Simulation summary

## AlB2-type ScB2 [P6/mmm]
MACE-MPA-0 (machine-learned potential) results
lowest Γ-point phonon frequency excluding acoustic modes (imaginary reported as negative): 374.7 cm⁻¹

## cubic FeBaO3 [Pm-3m], alternating spin-up and spin-down (001) planes
PBE results
DOS near E_F (about ±0.4 eV): 0.256 states/eV per atom
maximum site-projected spin moment: 2.989 Bohr magnetons
total energy with respect to the ferromagnetically initialised solution: 44.46 meV per Fe atom

## tetragonal NaBi intermetallic [P4/mmm]
PBEsol results
volume: 27.7 Å³/atom

## PbAl2ZrO6 [R32]
r2SCAN results
lowest Γ-point phonon frequency excluding acoustic modes (imaginary reported as negative): -229.5 cm⁻¹

## trigonal ZnCdSSe [P3m1], in the unit cell of HgZnSSe
HSE06+D3(BJ) results
theoretical min. direct gap: 1.844 eV
experimental value: Cd0.5Zn0.5S0.5Se0.5 (wurtzite, P63mc): band gap 2.43 eV (film, 300 K, optical transmission)

## rock-salt GeTe
HSE06 results
theoretical electronic band gap: 0.32 eV
experimental value: GeTe (R3m): optical gap 0.8 eV (crystalline, approximate absorption edge, probably Burstein-shifted above the true gap)

## NaCu3O2 [R-3m]
MACE-MPA-0 (machine-learned potential) results
polycrystalline shear modulus in the Voigt-Reuss-Hill approximation: 6.14 GPa
Young's modulus E in the Hill approximation: 17.89 GPa
elastic stiffness constant C11: 86.67 GPa
elastic stiffness constant C12: 74.48 GPa
elastic stiffness constant C13: 58.87 GPa
elastic stiffness constant C33: 84.03 GPa

## rhombohedral Mo2RhNiAl4 intermetallic [R-3m], pressure: 8 GPa
MACE-MPA-0 (machine-learned potential) results
volume: 13.3 Å³/atom

## hexagonal indium telluride (InTe) [P6_3/mmc]
LDA results
formation enthalpy: -0.32 eV/atom
experimental value: InTe (I4/mcm): formation enthalpy -17.2 kcal/mol, or -0.373 eV/atom (298 K)

## orthorhombic FePtPdNi intermetallic [Pmmm], -3.6% (001) biaxial strain
PBE results
volume: 13.2 Å³/atom

## ZrFeAs [Pnma]
PBE results
a: 6.486 Å
b-axis length: 3.912 Å
lattice parameter c: 7.245 Å

## PbFCl-type BiOBr, +2.4% (001) biaxial strain
MACE-MPA-0+D3(BJ) (machine-learned potential) results
volume: 20.9 Å³/atom
experimental value: unstrained BiOBr (P4/nmm): volume 20.64 Å³/atom (diffraction)

## orthorhombic YHf2Zr intermetallic [Pmm2]
r2SCAN results
bulk elastic modulus: 83 GPa

## hexagonal In2SeS [P-6m2]
PBE0@PBE results
theoretical electronic band gap: 1.77 eV

## CuAu I, pressure: 6 GPa
WC results
DOS near E_F (about ±0.2 eV): 0.304 states/eV per atom
mean magnitude of the group velocity on the Fermi surface: 10.77 10⁵ m/s

## monoclinic VCa2TeO6 [C2/m]
PBE results
DOS near E_F (about ±0.2 eV): 0.449 states/eV per atom
spin polarisation near the Fermi level: 100 %
maximum site-projected spin moment: 1.001 Bohr magnetons

## orthorhombic zirconium tungsten nitride (ZrWN2) [Pmm2], in the unit cell of VWN2
AM05 results
DOS near E_F (about ±0.2 eV): 0.082 states/eV per atom

## RbNdTe2 [R-3m]
PBE results
magnetic moment per atom: 0.75 Bohr magnetons per atom

## cubic PtTi2 intermetallic [Fm-3m]
WC results
volume: 18.5 Å³/atom

## TcN [P63/mmc], +2.4% biaxial strain in the (0001) plane
CHGNet 0.3.0 (machine-learned potential) results
energy difference ΔE with respect to the unstrained lattice: 9.358 meV/atom
mean in-plane stress (negative in compression): 5.407 GPa

## Ba2HfZrTe6 [P-3m1]
RPBE results
DOS near E_F (about ±0.2 eV): 0.358 states/eV per atom

## monoclinic titanium tungsten nitride (TiWN) [Cm]
PET-OMAD-S (machine-learned potential) results
remark: without LO-TO splitting
highest-frequency Γ mode without LO–TO splitting: 641 cm⁻¹

## monoclinic cadmium aluminum oxide (CdAl4O7) [C2/c]
PET-OMAD-S (machine-learned potential) results
volume: 12.2 Å³/atom

## trigonal gallium aluminum nitride (Ga2AlN3) [P3m1]
LDA results
electron effective mass m*: 0.20 m_0

## FeCoPdRu [Pmmm]
PBE results
magnetic moment per atom: 1.05 Bohr magnetons per atom

## RuCo [R-3m], +5.4% shear strain between [11-20] and [1-100]
r2SCAN results
remark: not the ground state
magnetic moment per atom: 1.15 Bohr magnetons per atom

## trigonal copper indium selenide (CuInSe2) [P3m1], +1% (0001) biaxial strain
PET-MAD-S 1.6 (machine-learned potential) results
volume: 24.9 Å³/atom
experimental value: unstrained CuInSe2 (I-42d): volume 24.26 Å³/atom (diffraction)

## Al4HfZrC5 [R3m]
PBEsol results
DOS near E_F (about ±0.4 eV): 0.157 states/eV per atom

## orthorhombic nickel zinc oxide (Ni4ZnO5) [Immm]
PET-OMat-S (machine-learned potential) results
volume: 9.6 Å³/atom

## Pt2Mo-type Ni2V, -1.5% (100) biaxial strain
PBEsol results
mean magnitude of the group velocity on the Fermi surface: 3.357 10⁵ m/s
energy difference ΔE with respect to the unstrained lattice: 6.704 meV/atom
mean in-plane stress (negative in compression): -6.195 GPa

## In3AlP2As2 [Pmm2]
HSE06@PBE results
theoretical electronic band gap: 1.00 eV

## monoclinic SnGe3O8 [P2], under uniaxial strain of +2% in the [001] direction, other dimensions fixed
PBEsol results
energy difference ΔE with respect to the unstrained lattice: 4.379 meV/atom
uniaxial tensile stress (negative in compression): 7.540 GPa